Simulation summary

With HISS, we obtain for Cd2Zn2SeS2Te (Cm) a computed band gap of 1.88 eV. Calculations on ScSn (Cmcm) with DFT (r2SCAN) yield a computed band gap of 0.00 eV. Calculations on Ca2Rh3Cd (R-3m) (on the lattice of Ca2Rh3Zn) with DFT (PBEsol) yield a computed band gap of 0.00 eV. With hybrid DFT (HSE06), we obtain for LaHg3Al (I4mm) (+1% biaxial strain in the (001) plane) a computed band gap of 0.00 eV. Calculations on SnPb2MgS4 (P2/m) (+2.4% axial strain in the [100] direction) with HISS yield a computed band gap of 0.18 eV. With hybrid DFT (HSE06), we obtain for WNbTa4 (C2/m) (+1.6% (010) biaxial strain) a computed band gap of 0.00 eV. Calculations on SrSiF (R-3m) with hybrid DFT (HSE06) yield a computed band gap of 0.87 eV. With HISS+SOC, we obtain for tritantalum pentanitride (Cmcm) (+1.5% (010) biaxial strain) a computed band gap of 2.66 eV. Calculations on MgMoO4 (P21/c) with r²SCAN+D3(BJ)-ATM yield a computed band gap of 4.87 eV. In the lab, MgMoO4 (C2/m) shows a band gap of 4.97 eV (single crystal, optical absorption edge). With hybrid DFT (HSE06), we obtain for Ga2AlAg3Au3Y3 (Imm2) a computed band gap of 0.00 eV. Calculations on PtMoHfS6 (P3m1) with hybrid DFT (HSE06) yield a computed band gap of 0.00 eV. With TM, we obtain for niobium(II) sulfide (P-6m2) a computed band gap of 0.00 eV. With WC, we obtain for Al5GaP5As (Cm) ((001) in-plane biaxial strain of +2%, no out-of-plane cell relaxation) a computed band gap of 1.37 eV. Calculations on AlPdCaSi2 (I-4m2) ((100) in-plane biaxial strain of +3.6%, no out-of-plane cell relaxation) with optB88-vdW yield a computed band gap of 0.00 eV. With hybrid DFT (HSE06), we obtain for Al4Ga3P6Sb (R3m) a computed band gap of 0.44 eV. Calculations on Mg2ZnBN3 (P63/mmc) with hybrid DFT (HSE06) yield a computed band gap of 2.08 eV. Calculations on ilmenite-type CuVO3 (R-3) with PBEsol+U yield a computed band gap of 1.25 eV. Calculations on Pd3Ba2 (Immm) with hybrid DFT (HSE06) yield a computed band gap of 0.00 eV. With DFT (PBEsol), we obtain for CuNaC2 (P4/mmm) (+1% (110) biaxial strain) a computed band gap of 0.93 eV. Calculations on HfNa2SO6 (R-3) with HISS+SOC yield a computed band gap of 6.35 eV. With DFT-LDA, we obtain for GeTiO4 (Cmmm) (cell parameters taken from GeSiO4) a computed band gap of 1.51 eV. With rev-vdW-DF2, we obtain for AlB2N3 (Cm) a computed band gap of 2.74 eV. With DFT (PBEsol), we obtain for SnTiS4 (P222_1) a computed band gap of 1.36 eV. Calculations on CuRuP (F-43m) with hybrid DFT (HSE06) yield a computed band gap of 0.00 eV.